chalcopyrite AgInSe2 (I-42d), (110) surface, 4.4 Å film
functional: HSE06
computed E_g: 2.74 eV
lab value: bulk AgInSe2 (chalcopyrite, I-42d): band gap 1.24 eV (direct)

bulk Janus 3R-MoSSe, ultrathin sheet, 4 layers thick
functional: LDA
remark: doubtful: so small a gap may close between the k-points
computed E_g: 0.04 eV
lab value: MoSSe (P3m1): band gap 1.96 eV (film, 1 layer, 13 K, scanning tunnelling spectroscopy)

Zn2AsI (P3m1), (11-20) slab, d_slab = 6.2 Å
functional: HSE06@PBE
computed E_g: 2.53 eV

HInO2 (Pmn21), (100) slab, d_slab = 13.3 Å
functional: PBE+D3
computed E_g: 1.51 eV
lab value: HInO2 (Pmn21): optical gap 3.7 eV (at an unstated temperature, by diffuse reflectance, on a powder)